Mg₈S₅Se₃ (P3m1) | PBEsol (remark: without LO-TO splitting) | top optical phonon: 404 cm-1
PtAu (P4/mmm) | PET-OMAD-S (machine-learned potential) (remark: without LO-TO splitting) | top optical phonon: 176 cm-1
KSbSe2 (P2/c), -3% biaxial strain in the (100) plane | PBE (remark: without LO-TO splitting) | top optical phonon: 213 cm-1
RhAl₃ (Pm-3m), +2% strain along the [111] axis, no transverse cell relaxation | PBEsol (remark: without LO-TO splitting) | top optical phonon: 366 cm-1
MgZnSe₂ (P3m1), uniaxial strain ε = +1% along [1-100] | MACE-MPA-0 (machine-learned potential) (remark: without LO-TO splitting) | top optical phonon: 271 cm-1
CsLiNb₂O₆ (R3) | MACE-MPA-0+D3(BJ) (machine-learned potential) (remark: without LO-TO splitting) | top optical phonon: 767 cm-1
GeSi₅ (Pmma), at 1.5 GPa | GFN1-xTB (tight binding) (remark: without LO-TO splitting) | top optical phonon: 455 cm-1
orthorhombic SiSe2 (Ibam) | LDA (remark: doubtful: it relaxed to a cell whose proportions differ from the given one's by over 8%; without LO-TO splitting) | top optical phonon: 497 cm-1; vs experimental value: highest zone-centre phonon = 515 cm⁻¹ (bulk chain structure of edge-sharing tetrahedra, Raman)
InScNP (P3m1), under biaxial strain of +2.25% in the (0001) plane | PET-OMAD-S (machine-learned potential) (remark: without LO-TO splitting) | top optical phonon: 477 cm-1
2H-copper aluminum dioxide (P6₃/mmc), uniaxial strain ε = -1.5% along [0001] | PBEsol (remark: without LO-TO splitting) | top optical phonon: 848 cm-1; vs experimental value: unstrained CuAlO2 (rhombohedral delafossite, R-3m): highest zone-centre phonon = 767.2 cm⁻¹ (Raman spectroscopy)
Ti3Al (P63/mmc) | PET-MAD-S 1.6 (machine-learned potential) (remark: without LO-TO splitting) | top optical phonon: 305 cm-1
HP3-silicon(IV) sulfide, under biaxial strain of +1.6% in the (001) plane | revPBE+D3(BJ) (remark: doubtful: it relaxed to a cell whose proportions differ from the given one's by over 8%; without LO-TO splitting) | top optical phonon: 554 cm-1; vs experimental value: unstrained SiS2 (bulk chain structure of edge-sharing tetrahedra, Ibam): highest zone-centre phonon = 630 cm⁻¹ (Raman)
gallium monophosphide (R-3m), under biaxial strain of +2% in the (11-20) plane, other dimensions fixed | r²SCAN+D4 (remark: without LO-TO splitting) | top optical phonon: 447 cm-1; vs experimental value: unstrained GaP (zinc blende, F-43m): highest zone-centre phonon = 367 cm⁻¹ (Raman spectroscopy)
BiCuSeO (P4/nmm) | vdW-DF (remark: without LO-TO splitting) | top optical phonon: 400 cm-1
bismuth tellurium bromide (Pnma) | r²SCAN+D3(BJ) (remark: without LO-TO splitting) | top optical phonon: 154 cm-1; vs experimental value: BiTeBr (ambient-pressure layered phase, BiTeI type, P3m1): highest zone-centre phonon = 152 cm⁻¹ (single crystal, 300 K, Raman spectroscopy)
CdHg2SeTe2 (P3m1) | PBE (remark: without LO-TO splitting) | top optical phonon: 156 cm-1
SnSi₂Ge₃ (I-4m2), under biaxial strain of -1.5% in the (001) plane | PBEsol (remark: without LO-TO splitting) | top optical phonon: 392 cm-1
cubic perovskite magnesium titanium trioxide | PBEsol (remark: without LO-TO splitting) | top optical phonon: 642 cm-1; vs experimental value: MgTiO3 (R-3): highest zone-centre phonon = 714 cm⁻¹ (powder, 293 K, Raman spectroscopy)
rock-salt silver monobromide | PET-OMAD-S (machine-learned potential) (remark: without LO-TO splitting) | top optical phonon: 89 cm-1; vs experimental value: highest zone-centre phonon = 79 cm⁻¹ (290 K, far-infrared reflection)
RbKSn₂O₃ (R-3m), under biaxial strain of +1% in the (0001) plane, other dimensions fixed | PBEsol (remark: without LO-TO splitting) | top optical phonon: 662 cm-1
zinc-blende SiGe (F-43m) | rVV10 (remark: without LO-TO splitting) | top optical phonon: 398 cm-1; vs experimental value: Si0.5Ge0.5 (diamond-type random alloy, Fd-3m): highest zone-centre phonon = 490 cm⁻¹ (film, 300 K, Raman scattering)
Pt₄SiHf₃ (Pm) | PET-MAD-S 1.6 (machine-learned potential) (remark: without LO-TO splitting) | top optical phonon: 355 cm-1
Ag₃TaSb₂O₉ (P-3m1) | MACE-MPA-0+D3(BJ) (machine-learned potential) (remark: without LO-TO splitting) | top optical phonon: 857 cm-1
cuprite-type disilver oxide, under biaxial strain of -1.6% in the (001) plane | MACE-MPA-0+D3(BJ) (machine-learned potential) (remark: without LO-TO splitting) | top optical phonon: 530 cm-1; vs experimental value: unstrained Ag2O (Pn-3m): highest zone-centre phonon = 540 cm⁻¹ (powder, 300 K, far-infrared absorption)
AgNO2 (Imm2), +1.2% uniaxial strain along [100] | r²SCAN+D3(BJ) (remark: without LO-TO splitting) | top optical phonon: 1321 cm-1
Zr₂HfCN₂ (I4/mmm) | SevenNet-l3i5 (machine-learned potential) (remark: without LO-TO splitting) | top optical phonon: 577 cm-1
TiO2 (P42/nmc), on the lattice of ZrO2 | PET-OMat-S (machine-learned potential) (remark: without LO-TO splitting) | top optical phonon: 544 cm-1; vs experimental value: unstrained TiO2 (rutile, P42/mnm): highest zone-centre phonon = 826 cm⁻¹ (Raman-active B2g mode)
CdHg3S3Te (P3m1) | Stillinger-Weber (force field) (remark: without LO-TO splitting) | top optical phonon: 359 cm-1
Cd₄ZnO₅ (R-3m) | SevenNet-0 (machine-learned potential) (remark: without LO-TO splitting) | top optical phonon: 426 cm-1
naquite (iron monosilicide), at 6 GPa | PBE (remark: without LO-TO splitting) | top optical phonon: 484 cm-1; vs experimental value: FeSi (cubic B20, P213) at ambient pressure: highest zone-centre phonon = 436 cm⁻¹ (Raman scattering)
La₂AgGe₃Si₃ (Amm2) | SevenNet-0 (machine-learned potential) (remark: without LO-TO splitting) | top optical phonon: 351 cm-1
In₃Sn (C2/m) | WC (remark: without LO-TO splitting) | top optical phonon: 113 cm-1